Simulation summary

compound; space group; system; theory; remark; result; measured
CaPtAgGe2; F222; on the lattice of SrPtAgGe2; HSE06; -; lowest q = 0 optical phonon frequency ν_opt (minus sign if imaginary) 35.29 cm⁻¹; -
beta-silicon nitride; -; under an applied pressure of 9 GPa; PET-MAD-S 1.6 (machine-learned potential); -; "average lattice thermal conductivity at room temperature 151.0 W/m-K; in-plane (⊥ c) lattice thermal conductivity at room temperature 95.73 W/m-K; lattice thermal conductivity in the c direction at room temperature 261.4 W/m-K; lattice thermal conductivity (κxx + κyy + κzz)/3 at room temperature with one isotope per element 157.8 W/m-K"; "Si3N4 (P63/m) at ambient pressure: thermal conductivity = 30 W/(m K) (ceramic, hot-pressed with sintering aids), thermal conductivity = 69 W/(m K) (in the basal plane, 300 K); Si3N4 (β, P63/m) at ambient pressure: thermal conductivity = 180 W/(m K) (along c, individual grain in sintered ceramic, thermoreflectance microscopy)"
Cu2GeS2Te; Imm2, #44; -2% [010] uniaxial strain; SevenNet-l3i5 (machine-learned potential); -; V/N 21.3 Å3/atom; -
Ag2HgGeTe4; I-42m, #121; +1% (100) biaxial strain; PET-OMat-S+D3(BJ) (machine-learned potential); without LO-TO splitting; highest phonon wavenumber at q = 0 (without LO–TO splitting) 215 cm⁻¹; -
LiPd2Au9; P-3m1, #164; -; HISS; -; V/N 16.7 Å3/atom; -
ordered In0.25Ga0.5Al0.25P; P-42m, #111; +0.5% (001) biaxial strain; r²SCAN; -; "strain energy Es 0.416 meV atom⁻¹; mean in-plane stress (negative in compression) 0.658 GPa"; -
NbRh; P2/m, #10; -; PET-OMat-S (machine-learned potential); without LO-TO splitting; highest phonon wavenumber at q = 0 (without LO–TO splitting) 203 cm⁻¹; -
ordered ZnSn0.5Si0.5AsP; P1, #1; -; HSE06; -; formation energy -0.29 eV/atom; -
PtPdAgIn; Cmm2, #35; -; HSE06; -; V/N 16.8 Å3/atom; -
ordered In0.4Ga0.2Al0.4P; I-4m2, #119; shear strain of +1.5% between the [110] and [001] directions; GFN1-xTB (tight binding); -; "strain energy Es 0.648 meV atom⁻¹; shearing stress 0.599 GPa"; -
BaRh2GeAs; I4mm, #107; -; rev-vdW-DF2; -; formation energy -0.66 eV/atom; -
SrMgCu2Ag2; P-3m1, #164; -; r²SCAN; -; V/N 20.6 Å3/atom; -